First-principles data

Within r²SCAN, ScAuFr₂Br₂Cl₄ in I4/mmm (remark: without LO-TO splitting) is found to have a highest-frequency Γ mode without LO–TO splitting of 313 cm^-1.
Within GGA-PBEsol, CdCaF₄ in I4₁/amd is found to have a lowest ω_opt(Γ) (< 0 if imaginary) of 77.19 cm^-1, a mean electronic dielectric constant ε∞ of 2.587, a polarization-averaged long-wavelength refractive index of 1.609 and a birefringence n∥ − n⊥ relative to the optic axis of 0.002.
SiO2 in Pnma was studied in GGA-PBEsol, where its volume per atom equals 8.5 Å³/atom. When SiO2 (P3221) is measured, the volume is 12.54 Å³/atom (diffraction).
HgCd₂Mg₂Te₅ in Imm2 was studied in PBEsol+D3, where its volume per atom equals 32.7 Å³/atom.
Within r2SCAN+D3(BJ)-ATM, BiGaO3 in Cm (at 12 GPa) is found to have a polarization-averaged long-wavelength refractive index of 2.355.
Within GGA-PBEsol, Rh₂Zr₂ZnMg in Imma is found to have a B0 of 124 GPa.
Within LDA, Y2Ga2AlBAs6 in C2 is found to have a formation enthalpy of -0.30 eV/atom.
Within r²SCAN, Cu2GaScS4 in I-42m (on the lattice of Cu2GaAlS4) is found to have a static dielectric constant ε0 of 10.4.
Within PET-OMAD-S (machine-learned potential), WSTe in F4̄3m is found to have a lowest ω_opt(Γ) (< 0 if imaginary) of 75.24 cm^-1.
Rh3Ga2Al in P4/mmm was studied in GGA-PBEsol, where its volume per atom equals 13.3 Å³/atom.
Within MACE-MPA-0 (machine-learned potential), PbGa₂CdAs₄ in I4̄2m (remark: without LO-TO splitting) is found to have a highest-frequency Γ mode without LO–TO splitting of 218 cm^-1.
Within HSE, SnCu₆W in P4/mmm (on the lattice of WRh6Sn) is found to have a calculated band gap of 0.00 eV.
Within GGA-PBEsol, Sn₂Sc₆O in Fm3̄m is found to have a volume per atom of 19.3 Å³/atom.
Within SevenNet-0 (machine-learned potential), GaAlBAs3 in P3m1 is found to have a Hill shear modulus of 32.49 GPa, a Young's modulus (Voigt–Reuss–Hill average) of 84.71 GPa, a C11 of 108.4 GPa, a C12 of 47.85 GPa, a C13 of 45.69 GPa and a C33 of 159.9 GPa.
Ga6As5Sb in P-4m2 (on the lattice of Al6As5Sb) was studied in B3PW91, where its calculated lowest direct band-gap energy E_dir equals 1.217 eV.
Within r²SCAN, HfZn₂SiO₆ in R3 is found to have a volume per atom of 10.0 Å³/atom.
AlGaB₃N₅ in R3m was studied in HSEsol (remark: without LO-TO splitting), where its highest-frequency Γ mode without LO–TO splitting equals 1268 cm^-1.
Within SCAN+rVV10, Ni₆ZrHf₂Sc₃ in C2/m (remark: doubtful: it includes the strain energy of another functional's geometry) is found to have an alloy formation enthalpy from the P4/mmm parent compounds ScZrNi₂ and ScHfNi₂ of -0.191 meV per atom.
K₂GeMoN₄ in I4̄ was studied in MACE-MPA-0 (machine-learned potential), where its lowest ω_opt(Γ) (< 0 if imaginary) equals 63.39 cm^-1.
Within r²SCAN, Ga₆InAs₅Sb₂ in Imm2 (at 1.5 GPa) is found to have a calculated lowest direct band-gap energy E_dir of 0.283 eV.
Within r2SCAN+SOC, InScY₂N₄ in Pmmm is found to have a conduction-band effective mass of 0.26 m₀.
CdAg₂GeSeTe₃ in Cm (-1% uniaxial strain along [100]) was studied in r²SCAN (remark: without LO-TO splitting), where its highest-frequency Γ mode without LO–TO splitting equals 241 cm^-1.
CuIn₂O₄ in P4/ncc (on the lattice of Bi2CuO4) was studied in r²SCAN (remark: without LO-TO splitting), where its highest-frequency Γ mode without LO–TO splitting equals 543 cm^-1.
Within GFN1-xTB (tight binding), WZ AlAs (+2.4% uniaxial strain along [0001], other dimensions held) is found to have a ΔE vs. the undeformed cell of 5.009 meV per atom and a uniaxial stress (+ tensile, − compressive) of 3.011 GPa.